Simulation summary

At the r²SCAN+rVV10 level, indium(II) sulfide [R3m] (on the lattice of InSe) (remark: without LO-TO splitting) shows a highest-frequency Γ mode without LO–TO splitting of 267 cm-1. In experiments on unstrained InS (Pnnm), the highest zone-centre phonon is 317.6 cm⁻¹ (single crystal, 300 K, Raman scattering). At the PBE level, W2N [I41/amd] shows a N(E) within ~0.2 eV of EF of 0.584 states/eV per atom. According to PBE, SnGe4Si [P3m1] has a lowest optical-branch frequency at the BZ center (negative for an imaginary mode) of 47.12 cm-1. At the r²SCANh level, TiSi4C5 [R3m] (at 4 GPa) shows a calculated Eg of 1.87 eV. According to PBE, a sheet of Sn2PtS2Se4 (+3.2% biaxial strain in its plane) has a calculated Eg of 1.17 eV. At the PBE+D3(BJ) level, GeSSe [P21/m] shows a lowest optical-branch frequency at the BZ center (negative for an imaginary mode) of 88.93 cm-1. According to r²SCAN, cubic SrTiO3 [Pm-3m] (remark: doubtful) has a hole effective mass mh* harmonically averaged over directions of 1.158 m₀. At the r²SCAN level, Cd2V4O9F2 [Cm] shows a magnetization M of 0.24 μ_B/atom.